Relaxed structures from a DFT study of interstitial Ag in LiNbO3 (R3c)

They can include metastable forms and reference structures, such as a clean host or a free molecule. Learned potentials proposed many of the starting structures, and made any amorphous part.

A periodic cell (AgLi16Nb16O48, charge +4, net moment 1 μB), relaxed in DD-RSH-CAM with forces of up to 0.17 eV/Å left:
81
Lattice="-5.1376 -8.8986 0 -10.2753 0 0 -5.1376 -2.9662 -9.2559" pbc="T T T"
Li -5.163 -2.978 -9.171
Li -10.211 -2.959 -8.811
Nb -15.471 -5.97 -8.566
Nb -17.953 -10.444 -8.543
Nb -12.858 -10.403 -8.546
Nb -10.272 -5.981 -8.433
O -9.306 -10.697 -7.696
O -17.379 -8.915 -7.666
O -12.241 -8.892 -7.694
O -14.433 -7.28 -7.679
O -11.928 -6.192 -7.7
O -6.803 -6.232 -7.689
O -14.844 -4.474 -7.685
O -11.798 -2.822 -7.657
O -6.694 -2.802 -7.713
O -14.462 -10.676 -7.619
O -9.302 -7.312 -7.644
O -9.642 -4.475 -7.599
Li -10.301 -9.03 -7.166
Li -15.444 -8.982 -7.093
Li -12.856 -4.45 -6.986
Li -7.662 -4.467 -6.995
Nb -7.727 -7.475 -6.257
Nb -12.971 -7.436 -6.324
Nb -5.138 -3.033 -6.257
Nb -10.264 -3.003 -6.153
O -10.907 -10.377 -5.417
O -13.894 -8.742 -5.351
O -11.253 -7.645 -5.393
O -13.465 -5.944 -5.407
O -6.178 -4.294 -5.377
O -13.812 -3.263 -5.367
O -16.075 -10.382 -5.32
O -8.708 -8.77 -5.348
O -16.365 -7.679 -5.34
O -8.314 -5.959 -5.341
O -11.287 -4.314 -5.34
O -8.659 -3.221 -5.284
Li -15.393 -5.89 -4.702
Li -12.91 -1.576 -4.747
Li -7.681 -1.567 -4.739
Li -10.29 -5.915 -4.638
Nb -10.414 -8.834 -4.188
Nb -15.461 -8.898 -4.055
Nb -7.7 -4.562 -3.959
Nb -12.82 -4.503 -3.948
O -11.891 -9.179 -3.061
O -6.811 -9.161 -3.053
O -11.795 -5.779 -3.061
O -6.691 -5.793 -3.06
O -4.166 -4.875 -3.121
O -9.323 -1.362 -3.078
O -14.818 -7.484 -3.007
O -9.716 -7.522 -3.027
O -9.298 -4.76 -3.041
O -12.316 -2.97 -3.03
O -7.003 -2.959 -3.013
O -4.283 -1.361 -2.967
Li -12.777 -7.423 -2.4
Li -7.778 -7.378 -2.378
Li -10.35 -3.117 -2.374
Ag -5.16 -2.948 -2.15
Nb -7.973 -1.475 -1.755
Li -10.325 -8.868 -1.665
Nb -5.083 -6.104 -1.682
Nb -2.503 -1.395 -1.71
Nb -10.283 -5.966 -1.615
O -5.748 -4.344 -0.862
O -11.248 -7.345 -0.754
O -8.77 -2.806 -0.768
O -3.714 -2.802 -0.818
O -13.482 -8.913 -0.743
O -8.437 -8.915 -0.749
O -6.162 -7.242 -0.733
O -13.795 -6.219 -0.725
O -8.665 -6.218 -0.741
O -10.909 -4.465 -0.742
O -11.294 -1.757 -0.71
O -6.125 -1.527 -0.621
Li -7.743 -4.48 -0.153
Li -12.846 -4.534 -0.091

A periodic cell (AgLi16Nb16O48, charge +3, net moment 2 μB), relaxed in DD-RSH-CAM with forces of up to 0.17 eV/Å left:
81
Lattice="-5.1376 -8.8986 0 -10.2753 0 0 -5.1376 -2.9662 -9.2559" pbc="T T T"
Li -15.418 -3 -9.228
Li -10.26 -3.009 -8.853
Nb -15.439 -5.986 -8.562
Nb -17.965 -10.441 -8.55
Nb -12.866 -10.424 -8.541
Nb -10.282 -5.982 -8.488
O -9.316 -10.694 -7.704
O -17.366 -8.918 -7.688
O -12.249 -8.913 -7.693
O -14.424 -7.283 -7.674
O -9.289 -7.288 -7.674
O -11.927 -6.199 -7.701
O -6.781 -6.226 -7.691
O -14.821 -4.479 -7.68
O -11.823 -2.83 -7.652
O -6.714 -2.824 -7.701
O -14.479 -10.68 -7.626
O -9.673 -4.47 -7.632
Li -10.28 -8.992 -7.162
Li -15.432 -8.968 -7.044
Li -12.854 -4.482 -7.012
Li -7.709 -4.482 -7.005
Nb -7.692 -7.466 -6.274
Nb -12.938 -7.443 -6.292
Nb -5.145 -3.05 -6.256
Nb -10.283 -2.992 -6.174
O -10.918 -10.395 -5.415
O -13.87 -8.752 -5.356
O -8.713 -8.771 -5.402
O -16.366 -7.698 -5.353
O -11.24 -7.651 -5.409
O -13.472 -5.954 -5.373
O -8.325 -5.965 -5.369
O -6.173 -4.314 -5.375
O -13.821 -3.253 -5.356
O -16.057 -10.384 -5.315
O -11.309 -4.315 -5.335
O -8.682 -3.252 -5.322
Li -10.284 -5.95 -4.676
Li -15.404 -5.928 -4.681
Li -7.697 -1.579 -4.697
Li -2.634 -1.54 -4.684
Nb -10.355 -8.869 -4.183
Nb -15.424 -8.918 -3.987
Nb -7.723 -4.576 -3.961
Nb -12.797 -4.49 -3.953
O -11.842 -9.199 -3.057
O -9.343 -4.787 -3.06
O -4.21 -4.763 -3.087
O -7.133 -2.99 -3.08
O -9.273 -1.329 -3.056
O -4.151 -1.277 -3.052
O -6.764 -9.16 -3.031
O -9.719 -7.5 -3.041
O -14.8 -7.43 -3.045
O -11.856 -5.787 -3.036
O -6.705 -5.807 -3.046
O -12.264 -2.969 -3.039
Li -12.814 -7.451 -2.392
Li -7.759 -7.428 -2.379
Li -10.286 -3.078 -2.383
Ag -5.134 -2.997 -2.236
Li -10.301 -8.916 -1.694
Nb -7.845 -1.505 -1.68
Nb -2.503 -1.442 -1.667
Nb -5.122 -6.085 -1.636
Nb -10.277 -5.98 -1.614
O -8.437 -8.926 -0.751
O -11.241 -7.365 -0.76
O -5.755 -4.456 -0.766
O -8.736 -2.823 -0.751
O -3.593 -2.835 -0.769
O -6.045 -1.687 -0.793
O -13.467 -8.924 -0.74
O -6.16 -7.291 -0.73
O -13.792 -6.235 -0.737
O -8.663 -6.231 -0.741
O -10.893 -4.471 -0.738
O -11.247 -1.742 -0.713
Li -12.849 -4.524 -0.099
Li -7.721 -4.503 -0.1

A periodic cell (AgLi16Nb16O48, charge +2, net moment 1 μB), relaxed in DD-RSH-CAM with forces of up to 0.16 eV/Å left:
81
Lattice="-5.1376 -8.8986 0 -10.2753 0 0 -5.1376 -2.9662 -9.2559" pbc="T T T"
Li -5.164 -2.981 -9.248
Li -10.319 -3.006 -8.847
Nb -12.881 -10.43 -8.556
Nb -15.431 -5.966 -8.566
Nb -17.991 -10.421 -8.549
Nb -10.291 -5.948 -8.534
O -9.338 -10.669 -7.685
O -17.379 -8.901 -7.688
O -12.254 -8.917 -7.7
O -14.439 -7.283 -7.681
O -9.288 -7.249 -7.7
O -11.924 -6.222 -7.724
O -6.779 -6.207 -7.688
O -14.821 -4.467 -7.671
O -6.724 -2.82 -7.701
O -14.492 -10.671 -7.635
O -9.686 -4.455 -7.629
O -11.854 -2.799 -7.631
Li -10.283 -8.944 -7.166
Li -15.451 -8.962 -7.017
Li -12.846 -4.5 -7.002
Li -7.722 -4.474 -7
Nb -12.94 -7.457 -6.31
Nb -7.69 -7.439 -6.272
Nb -10.293 -2.991 -6.177
Nb -5.152 -3.031 -6.249
O -10.934 -10.394 -5.39
O -8.733 -8.753 -5.415
O -13.88 -8.746 -5.358
O -16.383 -7.685 -5.354
O -11.246 -7.65 -5.415
O -13.456 -5.945 -5.424
O -8.336 -5.945 -5.367
O -11.304 -4.323 -5.351
O -6.174 -4.302 -5.367
O -16.072 -10.386 -5.319
O -13.834 -3.245 -5.337
O -8.685 -3.238 -5.326
Li -15.398 -5.949 -4.684
Li -10.291 -5.941 -4.673
Li -2.627 -1.519 -4.685
Li -7.719 -1.568 -4.64
Nb -10.346 -8.849 -4.173
Nb -12.807 -4.516 -3.952
Nb -15.42 -8.945 -3.943
Nb -7.729 -4.54 -3.949
O -11.813 -5.805 -3.053
O -4.138 -4.941 -3.134
O -7.177 -2.959 -3.079
O -4.153 -1.239 -3.069
O -11.839 -9.183 -3.028
O -6.781 -9.171 -3.033
O -14.819 -7.469 -3.012
O -9.709 -7.485 -3.04
O -6.711 -5.788 -3.047
O -9.345 -4.766 -3.048
O -12.287 -2.986 -3.024
O -9.28 -1.324 -3.04
Li -12.841 -7.445 -2.39
Li -7.745 -7.428 -2.391
Li -10.263 -3.037 -2.371
Ag -5.116 -2.989 -2.383
Li -10.3 -8.923 -1.678
Nb -10.294 -5.965 -1.612
Nb -5.137 -6.049 -1.628
Nb -7.774 -1.472 -1.595
Nb -2.525 -1.465 -1.648
O -11.255 -7.347 -0.751
O -5.757 -4.436 -0.803
O -3.609 -2.794 -0.771
O -13.526 -8.876 -0.738
O -8.448 -8.92 -0.748
O -6.178 -7.285 -0.734
O -13.808 -6.204 -0.716
O -8.672 -6.219 -0.741
O -10.908 -4.46 -0.735
O -8.739 -2.807 -0.734
O -11.245 -1.732 -0.711
O -6.139 -1.573 -0.645
Li -12.874 -4.483 -0.072
Li -7.707 -4.492 -0.113

A periodic cell (AgLi16Nb16O48, charge +1), relaxed in DD-RSH-CAM with forces of up to 0.18 eV/Å left:
81
Lattice="-5.1376 -8.8986 0 -10.2753 0 0 -5.1376 -2.9662 -9.2559" pbc="T T T"
Li -10.306 -3.003 -8.854
Nb -17.994 -10.42 -8.565
Nb -12.867 -10.431 -8.566
Nb -15.42 -5.957 -8.576
Nb -10.284 -5.958 -8.584
O -9.334 -10.666 -7.692
O -17.367 -8.904 -7.701
O -12.25 -8.92 -7.695
O -14.425 -7.268 -7.686
O -9.269 -7.238 -7.702
O -11.916 -6.212 -7.728
O -6.767 -6.198 -7.683
O -14.813 -4.46 -7.669
O -6.723 -2.823 -7.692
O -14.485 -10.668 -7.642
O -9.706 -4.45 -7.646
O -11.854 -2.807 -7.644
Li -10.271 -8.924 -7.151
Li -15.43 -8.956 -6.982
Li -12.839 -4.513 -7.008
Li -7.753 -4.469 -7.006
Nb -12.91 -7.451 -6.302
Nb -7.682 -7.429 -6.291
Nb -5.154 -3.03 -6.258
Nb -10.302 -2.991 -6.194
O -8.727 -8.748 -5.451
O -10.924 -10.388 -5.395
O -13.861 -8.74 -5.375
O -16.375 -7.676 -5.365
O -11.228 -7.638 -5.421
O -13.452 -5.932 -5.421
O -8.346 -5.948 -5.374
O -6.172 -4.295 -5.357
O -8.687 -3.255 -5.361
O -16.061 -10.385 -5.333
O -11.308 -4.32 -5.342
O -13.833 -3.234 -5.34
Li -7.731 -10.385 -4.658
Li -15.39 -5.969 -4.666
Li -10.294 -5.95 -4.671
Li -7.744 -1.552 -4.657
Nb -10.298 -8.854 -4.154
Nb -15.423 -8.925 -3.917
Nb -12.808 -4.514 -3.949
Nb -7.758 -4.546 -3.949
O -9.721 -7.43 -3.052
O -4.135 -4.97 -3.113
O -9.384 -4.772 -3.062
O -7.338 -2.963 -3.078
O -4.045 -1.086 -3.069
O -11.814 -9.192 -3.036
O -6.741 -9.154 -3.017
O -14.804 -7.46 -3.014
O -11.837 -5.798 -3.038
O -6.722 -5.778 -3.027
O -12.284 -2.978 -3.026
O -9.281 -1.305 -3.029
Ag -5.132 -3.007 -2.859
Li -12.865 -7.454 -2.381
Li -7.723 -7.462 -2.377
Li -10.269 -3.005 -2.377
Li -10.278 -8.946 -1.68
Nb -10.287 -5.965 -1.611
Nb -5.155 -5.995 -1.597
Nb -7.739 -1.503 -1.612
Nb -2.569 -1.517 -1.613
O -11.238 -7.357 -0.753
O -13.491 -8.89 -0.747
O -8.44 -8.91 -0.733
O -6.177 -7.295 -0.736
O -13.799 -6.213 -0.715
O -8.67 -6.203 -0.734
O -10.909 -4.457 -0.732
O -5.758 -4.493 -0.698
O -8.722 -2.806 -0.717
O -3.55 -2.789 -0.694
O -11.226 -1.73 -0.723
O -6.088 -1.623 -0.71
Li -12.87 -4.483 -0.055
Li -7.7 -4.49 -0.062
Li -10.29 -0.021 -0.057

A periodic cell (AgLi16Nb16O48, net moment 1 μB), relaxed in DD-RSH-CAM with forces of up to 0.14 eV/Å left:
81
Lattice="-5.1376 -8.8986 0 -10.2753 0 0 -5.1376 -2.9662 -9.2559" pbc="T T T"
Li -10.298 -3.013 -8.863
Nb -17.977 -10.455 -8.609
Nb -12.868 -10.425 -8.563
Nb -15.408 -6.003 -8.633
Nb -10.286 -5.956 -8.582
O -9.333 -10.662 -7.682
O -17.397 -8.914 -7.675
O -12.239 -8.922 -7.683
O -14.414 -7.286 -7.685
O -9.279 -7.241 -7.703
O -11.915 -6.213 -7.719
O -6.772 -6.183 -7.68
O -6.734 -2.822 -7.689
O -14.487 -10.666 -7.641
O -14.85 -4.486 -7.632
O -9.698 -4.454 -7.641
O -11.851 -2.823 -7.641
Li -10.251 -8.933 -7.162
Li -15.442 -8.964 -6.997
Li -12.856 -4.526 -7.021
Li -7.737 -4.478 -7.002
Nb -12.915 -7.453 -6.296
Nb -7.644 -7.432 -6.338
Nb -5.107 -3.04 -6.32
Nb -10.31 -2.995 -6.191
O -10.913 -10.371 -5.388
O -13.853 -8.752 -5.367
O -8.719 -8.682 -5.395
O -16.35 -7.675 -5.375
O -11.242 -7.628 -5.402
O -13.463 -5.934 -5.417
O -8.34 -5.936 -5.369
O -8.698 -3.238 -5.36
O -16.071 -10.386 -5.333
O -11.302 -4.33 -5.335
O -6.19 -4.242 -5.302
O -13.817 -3.234 -5.342
Li -7.733 -10.362 -4.657
Li -15.394 -5.951 -4.677
Li -10.268 -5.975 -4.661
Li -7.738 -1.573 -4.659
Nb -10.306 -8.915 -4.209
Nb -7.731 -4.576 -3.998
Nb -15.428 -8.918 -3.917
Nb -12.809 -4.512 -3.946
O -4.142 -4.952 -3.11
O -9.388 -4.762 -3.057
O -4.045 -1.093 -3.064
O -11.838 -9.184 -2.992
O -6.749 -9.145 -3.02
O -14.799 -7.455 -3.013
O -9.75 -7.425 -2.997
O -11.86 -5.795 -3.031
O -6.716 -5.793 -3.024
O -12.283 -2.976 -3.025
O -7.378 -2.971 -3.038
O -9.303 -1.299 -3.023
Ag -5.165 -3 -2.89
Li -12.857 -7.461 -2.368
Li -7.746 -7.47 -2.398
Li -10.253 -3.017 -2.384
Li -10.295 -8.893 -1.709
Nb -10.237 -5.982 -1.672
Nb -7.697 -1.498 -1.658
Nb -5.163 -5.993 -1.598
Nb -2.581 -1.517 -1.612
O -13.496 -8.882 -0.733
O -8.444 -8.911 -0.726
O -11.251 -7.32 -0.71
O -6.171 -7.3 -0.73
O -13.811 -6.202 -0.715
O -8.65 -6.203 -0.723
O -10.901 -4.455 -0.73
O -5.769 -4.492 -0.697
O -8.724 -2.76 -0.673
O -3.552 -2.798 -0.694
O -11.238 -1.72 -0.729
O -6.071 -1.625 -0.697
Li -12.852 -4.504 -0.067
Li -7.704 -4.473 -0.062
Li -10.276 -0.038 -0.074

A periodic cell (AgLi16Nb16O48, charge -1), relaxed in DD-RSH-CAM with forces of up to 0.15 eV/Å left:
81
Lattice="-5.1376 -8.8986 0 -10.2753 0 0 -5.1376 -2.9662 -9.2559" pbc="T T T"
Li -10.295 -3.018 -8.865
Nb -15.402 -6.018 -8.662
Nb -17.966 -10.48 -8.646
Nb -12.871 -10.421 -8.562
Nb -10.291 -5.953 -8.582
O -9.338 -10.673 -7.679
O -17.42 -8.924 -7.652
O -12.23 -8.925 -7.677
O -14.404 -7.3 -7.685
O -9.294 -7.244 -7.704
O -11.918 -6.208 -7.714
O -6.781 -6.192 -7.68
O -6.746 -2.823 -7.687
O -14.491 -10.661 -7.64
O -14.876 -4.498 -7.597
O -9.691 -4.455 -7.639
O -11.844 -2.839 -7.64
Li -10.237 -8.952 -7.155
Li -15.457 -8.964 -7.008
Li -12.873 -4.527 -7.026
Li -7.724 -4.496 -6.994
Nb -7.625 -7.437 -6.371
Nb -5.084 -3.037 -6.35
Nb -12.923 -7.456 -6.296
Nb -10.317 -2.995 -6.192
O -10.911 -10.355 -5.391
O -13.847 -8.76 -5.361
O -8.73 -8.657 -5.369
O -16.334 -7.679 -5.377
O -11.25 -7.616 -5.396
O -13.47 -5.937 -5.413
O -8.337 -5.925 -5.373
O -8.705 -3.226 -5.36
O -16.079 -10.388 -5.332
O -11.296 -4.336 -5.329
O -6.194 -4.212 -5.275
O -13.803 -3.239 -5.338
Li -7.743 -10.351 -4.663
Li -10.244 -5.98 -4.66
Li -15.403 -5.942 -4.685
Li -7.723 -1.584 -4.657
Nb -10.302 -8.918 -4.229
Nb -7.716 -4.591 -4.031
Nb -15.432 -8.912 -3.919
Nb -12.812 -4.509 -3.947
O -4.144 -4.944 -3.108
O -9.391 -4.763 -3.051
O -4.043 -1.099 -3.058
O -11.839 -9.181 -2.993
O -6.754 -9.138 -3.021
O -14.794 -7.454 -3.011
O -9.749 -7.426 -2.982
O -11.87 -5.8 -3.032
O -6.705 -5.802 -3.023
O -12.28 -2.977 -3.021
O -7.401 -2.972 -3.014
O -9.316 -1.296 -3.022
Ag -5.184 -2.996 -2.914
Li -12.854 -7.47 -2.364
Li -7.752 -7.465 -2.408
Li -10.24 -3.028 -2.379
Li -10.306 -8.871 -1.718
Nb -10.217 -5.973 -1.7
Nb -7.678 -1.511 -1.686
Nb -5.171 -5.991 -1.598
Nb -2.59 -1.518 -1.613
O -13.494 -8.872 -0.736
O -8.45 -8.91 -0.723
O -11.253 -7.299 -0.682
O -6.165 -7.304 -0.723
O -13.817 -6.192 -0.717
O -8.636 -6.205 -0.722
O -5.779 -4.49 -0.696
O -10.902 -4.445 -0.733
O -3.549 -2.804 -0.692
O -11.246 -1.708 -0.731
O -6.057 -1.629 -0.694
O -8.726 -2.731 -0.639
Li -12.835 -4.513 -0.06
Li -7.713 -4.466 -0.06
Li -10.261 -0.046 -0.071

A periodic cell (AgLi16Nb16O48, net moment 1 μB), relaxed in DD-RSH-CAM with forces of up to 0.15 eV/Å left:
81
Lattice="-5.1376 -8.8986 0 -10.2753 0 0 -5.1376 -2.9662 -9.2559" pbc="T T T"
Li -10.304 -2.999 -8.861
Nb -17.988 -10.419 -8.565
Nb -12.871 -10.394 -8.62
Nb -15.419 -5.959 -8.577
Nb -10.289 -5.962 -8.584
O -14.477 -10.663 -7.66
O -9.332 -10.669 -7.689
O -17.359 -8.905 -7.69
O -12.255 -8.897 -7.703
O -14.426 -7.266 -7.68
O -9.27 -7.238 -7.696
O -11.913 -6.196 -7.713
O -6.767 -6.197 -7.678
O -14.811 -4.461 -7.671
O -9.687 -4.447 -7.665
O -6.721 -2.804 -7.723
O -11.852 -2.814 -7.643
Li -10.276 -8.931 -7.162
Li -15.422 -8.969 -6.986
Li -12.832 -4.501 -7.002
Li -7.742 -4.44 -7.014
Nb -12.905 -7.444 -6.296
Nb -7.682 -7.426 -6.284
Nb -5.173 -3.019 -6.279
Nb -10.285 -2.997 -6.211
O -8.725 -8.754 -5.453
O -10.944 -10.372 -5.409
O -13.857 -8.737 -5.373
O -16.376 -7.671 -5.357
O -11.228 -7.631 -5.412
O -8.355 -5.956 -5.369
O -13.457 -5.926 -5.421
O -11.263 -4.327 -5.377
O -6.181 -4.302 -5.374
O -8.653 -3.245 -5.373
O -16.054 -10.388 -5.342
O -13.872 -3.201 -5.335
Li -7.723 -10.387 -4.656
Li -7.745 -1.557 -4.67
Li -15.388 -5.947 -4.647
Li -10.312 -5.95 -4.631
Nb -10.295 -8.864 -4.153
Nb -12.791 -4.466 -3.994
Nb -7.768 -4.537 -3.952
Nb -15.428 -8.936 -3.913
O -9.7 -7.455 -3.054
O -4.164 -5.05 -3.06
O -9.386 -4.758 -3.066
O -7.319 -2.961 -3.075
O -4.058 -1.113 -3.075
O -11.814 -9.193 -3.033
O -6.755 -9.15 -3.024
O -14.802 -7.508 -2.985
O -11.807 -5.851 -2.965
O -6.738 -5.773 -3.033
O -12.258 -2.946 -3.037
O -9.284 -1.327 -3.031
Ag -5.102 -3.05 -2.891
Li -12.866 -7.433 -2.374
Li -7.725 -7.438 -2.353
Li -10.275 -3.011 -2.373
Li -10.273 -8.951 -1.682
Nb -10.369 -5.967 -1.651
Nb -5.132 -5.951 -1.621
Nb -7.738 -1.504 -1.617
Nb -2.567 -1.526 -1.619
O -6.187 -7.294 -0.762
O -8.68 -6.223 -0.754
O -13.496 -8.9 -0.744
O -8.449 -8.928 -0.746
O -11.24 -7.386 -0.724
O -13.803 -6.216 -0.673
O -5.772 -4.48 -0.67
O -10.908 -4.445 -0.718
O -8.719 -2.81 -0.717
O -3.547 -2.803 -0.698
O -11.227 -1.726 -0.72
O -6.086 -1.627 -0.714
Li -5.175 -8.892 -0.067
Li -7.721 -4.514 -0.08
Li -12.867 -4.491 -0.05

A periodic cell (AgLi16Nb16O48, charge +3), relaxed in DD-RSH-CAM with forces of up to 0.10 eV/Å left:
81
Lattice="-5.1376 -8.8986 0 -10.2753 0 0 -5.1376 -2.9662 -9.2559" pbc="T T T"
Li -5.177 -2.975 -9.214
Li -10.322 -2.983 -8.832
Nb -12.883 -10.42 -8.553
Nb -15.449 -5.965 -8.569
Nb -17.99 -10.422 -8.532
Nb -10.302 -5.93 -8.489
O -9.339 -10.667 -7.68
O -17.391 -8.893 -7.677
O -12.254 -8.906 -7.705
O -14.447 -7.288 -7.677
O -9.305 -7.248 -7.698
O -11.933 -6.223 -7.717
O -6.791 -6.215 -7.688
O -14.833 -4.469 -7.68
O -6.718 -2.813 -7.714
O -14.489 -10.671 -7.626
O -9.661 -4.45 -7.609
O -11.846 -2.782 -7.614
Li -10.294 -8.96 -7.181
Li -15.467 -8.968 -7.051
Li -12.859 -4.473 -6.993
Li -7.686 -4.475 -6.999
Nb -12.959 -7.451 -6.33
Nb -7.693 -7.455 -6.253
Nb -5.148 -3.025 -6.254
Nb -10.267 -2.997 -6.159
O -10.935 -10.39 -5.393
O -8.735 -8.761 -5.378
O -11.255 -7.658 -5.398
O -13.45 -5.949 -5.433
O -8.323 -5.942 -5.351
O -11.29 -4.322 -5.353
O -6.174 -4.305 -5.384
O -13.825 -3.257 -5.356
O -16.069 -10.385 -5.308
O -13.889 -8.75 -5.348
O -16.383 -7.692 -5.349
O -8.669 -3.218 -5.284
Li -15.394 -5.932 -4.715
Li -10.284 -5.928 -4.662
Li -12.903 -1.55 -4.736
Li -7.689 -1.571 -4.631
Nb -10.386 -8.841 -4.187
Nb -15.39 -8.977 -3.979
Nb -7.701 -4.555 -3.951
Nb -12.805 -4.512 -3.955
O -4.133 -4.941 -3.152
O -6.804 -9.175 -3.051
O -11.786 -5.8 -3.066
O -6.696 -5.809 -3.067
O -9.265 -1.34 -3.052
O -11.859 -9.179 -3.021
O -14.814 -7.486 -3.005
O -9.704 -7.526 -3.032
O -9.3 -4.758 -3.033
O -12.291 -2.984 -3.032
O -7.008 -2.974 -3.045
O -4.246 -1.356 -3.021
Li -12.807 -7.439 -2.397
Li -7.761 -7.397 -2.396
Li -10.258 -3.06 -2.37
Ag -5.127 -2.969 -2.222
Li -10.318 -8.918 -1.67
Nb -5.097 -6.105 -1.681
Nb -2.499 -1.415 -1.712
Nb -10.297 -5.968 -1.613
Nb -7.786 -1.444 -1.567
O -5.75 -4.359 -0.908
O -8.446 -8.931 -0.755
O -3.686 -2.814 -0.848
O -13.554 -8.859 -0.729
O -11.265 -7.343 -0.747
O -6.173 -7.251 -0.739
O -13.81 -6.192 -0.72
O -8.673 -6.229 -0.745
O -10.909 -4.466 -0.737
O -8.753 -2.8 -0.746
O -11.284 -1.747 -0.711
O -6.175 -1.528 -0.583
Li -7.73 -4.486 -0.162
Li -12.879 -4.498 -0.077

A periodic cell (AgLi16Nb16O48, charge +5), relaxed in HSE06 with forces of up to 0.27 eV/Å left:
81
Lattice="-5.1376 -8.8986 0 -10.2753 0 0 -5.1376 -2.9662 -9.2559" pbc="T T T"
Li -5.148 -2.994 -9.175
Li -10.212 -2.934 -8.846
Nb -15.473 -5.97 -8.561
Nb -17.956 -10.453 -8.538
Nb -12.858 -10.39 -8.522
Nb -10.293 -5.963 -8.413
O -9.322 -10.689 -7.707
O -17.362 -8.903 -7.672
O -12.23 -8.869 -7.689
O -14.439 -7.291 -7.663
O -9.323 -7.32 -7.655
O -6.822 -6.216 -7.695
O -11.96 -6.139 -7.673
O -14.822 -4.471 -7.684
O -6.714 -2.817 -7.704
O -14.482 -10.645 -7.589
O -9.633 -4.453 -7.607
O -11.806 -2.839 -7.643
Li -10.297 -9.021 -7.194
Li -15.443 -8.959 -7.109
Li -7.669 -4.476 -7
Li -12.877 -4.425 -7.005
Nb -7.719 -7.497 -6.274
Nb -12.988 -7.398 -6.298
Nb -5.149 -3.04 -6.258
Nb -10.253 -2.968 -6.16
O -10.938 -10.37 -5.426
O -8.709 -8.794 -5.36
O -11.249 -7.599 -5.393
O -8.342 -5.956 -5.353
O -6.183 -4.324 -5.39
O -13.803 -3.239 -5.369
O -16.088 -10.364 -5.298
O -13.877 -8.759 -5.341
O -16.36 -7.671 -5.345
O -13.53 -5.938 -5.331
O -11.299 -4.315 -5.32
O -8.662 -3.202 -5.269
Li -5.171 -5.911 -4.731
Li -2.67 -1.554 -4.725
Li -7.686 -1.549 -4.742
Li -10.292 -5.929 -4.639
Nb -10.429 -8.828 -4.218
Nb -15.433 -8.901 -4.053
Nb -7.721 -4.618 -3.985
Nb -12.76 -4.446 -3.971
O -11.887 -9.184 -3.07
O -14.775 -7.394 -3.059
O -6.699 -5.825 -3.057
O -9.332 -4.769 -3.051
O -9.297 -1.354 -3.072
O -6.81 -9.115 -3.041
O -9.708 -7.53 -3.034
O -11.882 -5.779 -3.033
O -4.288 -4.57 -3.021
O -6.941 -2.999 -3.021
O -12.243 -2.946 -3.037
O -4.258 -1.435 -2.987
Li -12.785 -7.452 -2.373
Li -7.795 -7.389 -2.385
Li -10.313 -3.118 -2.358
Ag -5.143 -2.998 -2.097
Li -10.322 -8.917 -1.7
Nb -5.089 -6.14 -1.677
Nb -7.923 -1.501 -1.725
Nb -2.476 -1.362 -1.706
Nb -10.285 -5.98 -1.606
O -5.777 -4.378 -0.837
O -3.655 -2.873 -0.825
O -8.753 -2.838 -0.765
O -6 -1.731 -0.844
O -13.461 -8.93 -0.734
O -8.466 -8.923 -0.733
O -11.239 -7.382 -0.75
O -6.149 -7.272 -0.718
O -13.783 -6.219 -0.738
O -8.658 -6.219 -0.734
O -10.918 -4.467 -0.739
O -11.268 -1.73 -0.705
Li -12.848 -4.547 -0.106
Li -7.768 -4.493 -0.127

A periodic cell (AgLi16Nb16O48, charge +5), relaxed in DD-RSH-CAM with forces of up to 0.11 eV/Å left:
81
Lattice="-5.1376 -8.8986 0 -10.2753 0 0 -5.1376 -2.9662 -9.2559" pbc="T T T"
Li -5.145 -2.996 -9.181
Li -10.216 -2.959 -8.841
Nb -15.475 -5.976 -8.559
Nb -17.955 -10.449 -8.543
Nb -12.864 -10.392 -8.53
Nb -10.292 -5.972 -8.401
O -9.307 -10.703 -7.71
O -17.382 -8.91 -7.665
O -12.261 -8.878 -7.686
O -14.438 -7.27 -7.652
O -11.948 -6.158 -7.664
O -6.809 -6.233 -7.693
O -14.848 -4.471 -7.688
O -6.707 -2.796 -7.708
O -14.473 -10.666 -7.592
O -9.322 -7.304 -7.637
O -9.652 -4.462 -7.602
O -11.8 -2.819 -7.646
Li -10.312 -9.036 -7.181
Li -15.445 -8.956 -7.113
Li -7.663 -4.475 -7.025
Li -12.882 -4.417 -7.02
Nb -7.717 -7.498 -6.266
Nb -12.985 -7.396 -6.296
Nb -5.149 -3.041 -6.264
Nb -10.253 -2.965 -6.16
O -10.914 -10.368 -5.433
O -11.263 -7.624 -5.386
O -6.19 -4.302 -5.392
O -13.817 -3.253 -5.373
O -16.065 -10.368 -5.295
O -8.712 -8.776 -5.348
O -13.885 -8.737 -5.334
O -16.373 -7.693 -5.338
O -8.318 -5.962 -5.343
O -13.509 -5.94 -5.328
O -11.308 -4.287 -5.307
O -8.676 -3.214 -5.265
Li -12.918 -1.559 -4.761
Li -10.29 -5.931 -4.651
Li -5.172 -5.9 -4.726
Li -7.673 -1.555 -4.747
Nb -10.43 -8.839 -4.211
Nb -15.424 -8.899 -4.054
Nb -7.714 -4.612 -3.982
Nb -12.771 -4.439 -3.97
O -11.88 -9.197 -3.074
O -14.791 -7.398 -3.057
O -6.687 -5.81 -3.063
O -9.29 -1.334 -3.063
O -6.789 -9.131 -3.03
O -9.732 -7.536 -3.032
O -11.878 -5.748 -3.031
O -9.311 -4.785 -3.049
O -4.284 -4.562 -3.006
O -6.947 -3.006 -3.011
O -12.267 -2.938 -3.043
O -4.268 -1.429 -2.964
Li -12.781 -7.443 -2.401
Li -7.795 -7.378 -2.397
Li -10.312 -3.112 -2.369
Ag -5.152 -2.999 -2.091
Li -10.317 -8.903 -1.698
Nb -5.09 -6.135 -1.678
Nb -7.917 -1.506 -1.727
Nb -2.476 -1.364 -1.714
Nb -10.283 -5.98 -1.609
O -5.997 -1.749 -0.851
O -11.244 -7.363 -0.755
O -5.769 -4.369 -0.828
O -3.681 -2.871 -0.83
O -8.755 -2.818 -0.762
O -13.434 -8.942 -0.733
O -8.451 -8.932 -0.738
O -6.153 -7.245 -0.719
O -13.798 -6.229 -0.74
O -8.669 -6.233 -0.739
O -10.896 -4.472 -0.734
O -11.29 -1.754 -0.706
Li -12.836 -4.55 -0.116
Li -7.775 -4.49 -0.134
